Computed values

DFT-PBEsol gives HfMnO6Sr2 (P4/mmm) (same cell size and shape as Sr2TiMnO6) a magnetic moment of 0.30 μB per atom.
DFT-PBE predicts that Cd2MnRh (Fm-3m) (remark: doubtful: the cell is unstable against strain in DFT) has a c11 of 88.16 GPa, a c12 of 114.3 GPa and a c44 of 84.29 GPa.
Experiment gives Si3N4 (P63/m) a formation enthalpy of -828 kJ/mol (powder, 298.15 K, fluorine combustion calorimetry). PBE+D4 gives β-silicon nitride (P6_3/m) (remark: doubtful: it includes the strain energy of another functional's geometry) an enthalpy of formation of -1.21 eV per atom.
Measurements on unstrained YTaO4 (P2/c) find a volume of 12.21 Å³/atom (diffraction). DFT (LDA) predicts that M'-yttrium tantalate (P2/c) (under biaxial strain of +3% in the (100) plane) has a mean atomic volume of 12.2 Å³/atom.
DFT-PBEsol gives AgCu2In (F-43m) (P = 6 GPa) a density of states within about 0.2 eV of the Fermi energy of 0.258 states/eV per atom and a mean Fermi velocity ⟨vF⟩ of 13.01 10⁵ m/s.
DFT-PBEsol predicts that MnSiY (P4/nmm) has an enthalpy of formation of -0.62 eV per atom.
HSE06@PBE gives Ge2Te5Y2 (P-3m1) (P-3m1 site ordering, fraction of unlike pairs = 29%) a calculated energy gap of 1.40 eV.
Experiment gives NiGe (Pnma) a volume of 13.40 Å³/atom (diffraction). SevenNet-l3i5 (machine-learned potential) gives NiGe (nickel germanide) (Pm-3m) a mean atomic volume of 12.9 Å³/atom.
LAK predicts that AgF6K2Mn (Fm-3m) has a calculated energy gap of 0.00 eV.
DFT-PBEsol gives FeNi9Pt2 (P4/mmm) (remark: doubtful: it includes the strain energy of another functional's geometry) an enthalpy of formation of -0.04 eV per atom.
EAM (force field) predicts that Cu2Co5Ni (P4/mmm) (remark: without LO-TO splitting) has an ω_max(Γ) of 311 cm^-1.
DFT-PBE gives C2Ni3Ru3Sc2 (P-4m2) a mean atomic volume of 12.6 Å³/atom.
DFT-r2SCAN predicts that rutile HfO2 (P42/mnm) has a softest optical mode frequency at q = 0 (negative if unstable) of 96.45 cm^-1.
DFT-r2SCAN gives AsGaIn3N3 (Pm) (-3.6% strain along [100], no Poisson relaxation) a density of states within about 0.2 eV of the Fermi energy of 0.091 states/eV per atom, an elastic strain energy of 16.70 meV atom⁻¹ and a uniaxial normal stress (compression negative) of -8.587 GPa.
DFT (LDA) gives NbS8Sn2W (P3m1) (remark: doubtful) a density of states within about 0.4 eV of the Fermi energy of 0.270 states/eV per atom.
DFT-PBEsol predicts that CuIr (P4/mmm) has a softest optical mode frequency at q = 0 (negative if unstable) of 171.5 cm^-1.
HSE06@PBE gives α-sodium disulfide (ε_[1-100] = -3%, uniaxial) a calculated energy gap of 1.77 eV.
In experiments on SrTiO3 (Pm-3m), the bulk modulus is 174.1 GPa (adiabatic). PW91 predicts that cubic SrTiO3 (Pm-3m) has a bulk elastic modulus of 173 GPa.
PBE+U gives Cd2MnO6Ti (P4/mmm) a magnetic moment of 0.32 μB per atom.
When MnS (β, zinc blende, F-43m) at ambient pressure is measured, the ordered moment is 5 μB (for Mn). DFT-PBEsol predicts that MnS (manganese sulfide) (F-43m) (P = 2 GPa) has a density of states within about 0.2 eV of the Fermi energy of 0.730 states/eV per atom, a mean Fermi velocity ⟨vF⟩ of 3.964 10⁵ m/s, a spin polarization near EF of -4.60 %, a maximum site-projected spin moment of 3.732 Bohr magnetons and an enthalpy relative to the NiAs-type phase of 285.6 meV atom⁻¹.
revTPSS predicts that Al4TiW (Amm2) (remark: doubtful: it includes the strain energy of another functional's geometry) has an enthalpy of formation of -0.20 eV per atom.
DFT-PBE gives AlCa2NbS6 (R3) (remark: doubtful) a hole effective mass mh* harmonically averaged over directions of 0.680 m₀.
GFN1-xTB (tight binding) predicts that ordered In0.25Ga0.75N (P-4m2) (remark: without LO-TO splitting) has an ω_max(Γ) of 489 cm^-1.
DFT-PBE predicts that HfZr4O10 (I4/m) (+0.5% biaxial strain in the (100) plane) has a length of lattice vector c of 5.138 Å, a volumetric mass density of 6.948 g/cm³, a ⟨dNN⟩ of 2.212 Å, a min. O–1NN distance of 2.208 Å, a largest O–ligand distance in the first coordination shell of 2.227 Å and an out-of-plane strain ε⊥ for the (100) orientation of -0.339 %.